Computed values

ordered Mg0.4Cd0.4Zn0.2Te in R3m, No. 160
functional: r²SCAN
cell volume per atom: 33.3 Å^3/atom

ordered Cd0.6Mg0.4Se0.2Te0.8 in R3m, No. 160
functional: PET-OMat-S (machine-learned potential)
cell volume per atom: 34.3 Å^3/atom

ordered Cd0.25Zn0.75Se0.75Te0.25 in P3m1, No. 156
functional: HISS
cell volume per atom: 25.5 Å^3/atom

PbRhHfLi in F-43m, No. 216
functional: rMS-RPBEl
cell volume per atom: 17.1 Å^3/atom

PbSnGe3Si3 in Pm, No. 6, +1.6% equibiaxial strain in (001)
functional: GFN1-xTB (tight binding)
cell volume per atom: 26.8 Å^3/atom

ordered Mg0.5Zn0.5Se0.5S0.5 in Pna21, No. 33
functional: PBEsol
cell volume per atom: 22.5 Å^3/atom

In3Ca in Pm-3m, No. 221
functional: HSE06
cell volume per atom: 26.1 Å^3/atom

YPtPdIn in F-43m
functional: LDA
cell volume per atom: 18.2 Å^3/atom

InRh3 in Pm-3m, No. 221
functional: r²SCAN
cell volume per atom: 15.1 Å^3/atom

LaIn2BiTe2S2 in P2/m
functional: r²SCAN
cell volume per atom: 32.6 Å^3/atom

KN3 in R-3m
functional: r²SCAN
cell volume per atom: 20.3 Å^3/atom
expt.: KN3 (I4/mcm): volume = 16.62 Å³/atom (diffraction)

ZrS2 in Fd-3m, No. 227
functional: GFN1-xTB (tight binding)
cell volume per atom: 24.7 Å^3/atom